DFT results

[r²SCAN] rhombohedral HfInSeS (R3m): average volume per atom = 25.0 Å³/atom
[r2SCAN+D3(BJ)-ATM] tetragonal MgAl₂Se₄ (I4̄2m): average volume per atom = 24.9 Å³/atom
[PET-OMat-S (machine-learned potential)] ZnN6 (C2), -1.6% biaxial strain in the (001) plane: average volume per atom = 15.1 Å³/atom
[GGA-PBEsol] monoclinic ordered MgYCuAs₀.₅P₁.₅ (Cm): average volume per atom = 18.8 Å³/atom
[GGA-PBEsol] Li3Y6Al2In (Immm): average volume per atom = 24.0 Å³/atom
[optB88-vdW] monoclinic RbTaSI₄ (C2): average volume per atom = 37.0 Å³/atom
[r²SCAN] hexagonal Ba₂ZnCuP₂ (P6̄m2): average volume per atom = 24.0 Å³/atom
[PET-OMat-S (machine-learned potential)] trigonal ordered MgS₀.₅Te₀.₅ (P3m1), -1% axial strain in the [0001] direction: average volume per atom = 28.3 Å³/atom
[LDA] defect chalcopyrite zinc aluminum telluride: average volume per atom = 29.2 Å³/atom
[HISS] Na2NiZnO4 (P2/m), -2.4% uniaxial strain along [100]: average volume per atom = 9.7 Å³/atom
[r²SCAN] monoclinic ordered Cd₀.₂₅Zn₀.₇₅Se₀.₇₅Te₀.₂₅ (Cm), -3% axial strain in the [001] direction: average volume per atom = 25.3 Å³/atom
[SevenNet-0 (machine-learned potential)] trigonal Ru₂NiAl₃ (P3̄m1), +1.5% (0001) biaxial strain: average volume per atom = 13.4 Å³/atom
[GGA-PBEsol] triclinic MgGa₂Te₃Se (P1): average volume per atom = 29.8 Å³/atom
[GGA-PBEsol] hexagonal Pt₃Sn (P6₃/mmc): average volume per atom = 16.1 Å³/atom [lab value: Pt3Sn (Pm-3m): volume 16.00 Å³/atom (diffraction)]
[LDA] FePd (I41/amd), +1% biaxial strain in the (001) plane: average volume per atom = 12.9 Å³/atom
[PET-OMAD-S (machine-learned potential)] monoclinic ordered In₀.₅Al₀.₅Se (C2/c): average volume per atom = 25.1 Å³/atom
[PET-OMAD-S (machine-learned potential)] L12 trinickel silicide, -1% axial strain in the [110] direction: average volume per atom = 10.3 Å³/atom
[HSE] hcp cadmium (P6₃/mmc): average volume per atom = 22.0 Å³/atom [lab value: volume 21.59 Å³/atom (diffraction)]
[r²SCAN] tetragonal ordered Ga₀.₅Al₀.₅N (P4/nmm), +1.6% (001) biaxial strain: average volume per atom = 9.0 Å³/atom
[MACE-MPA-0 (machine-learned potential)] rhombohedral Mg₂Sc₃AlO₈ (R3̄m): average volume per atom = 11.6 Å³/atom
[GGA-PBEsol] trigonal ordered In₀.₅Ga₀.₅N (P3m1), under 3 GPa: average volume per atom = 13.1 Å³/atom
[PET-OMAD-S (machine-learned potential)] rhombohedral barium zincate (R3̄m): average volume per atom = 21.9 Å³/atom [lab value: BaZnO2 (P3121): volume 16.84 Å³/atom (diffraction)]
[r2SCAN+SOC] B2 AuMg, +1.5% (001) biaxial strain: average volume per atom = 17.4 Å³/atom [lab value: unstrained AuMg (Pm-3m): volume 17.31 Å³/atom (diffraction)]
[HSE] tetragonal BaPdAlSi₂ (I4mm): average volume per atom = 20.6 Å³/atom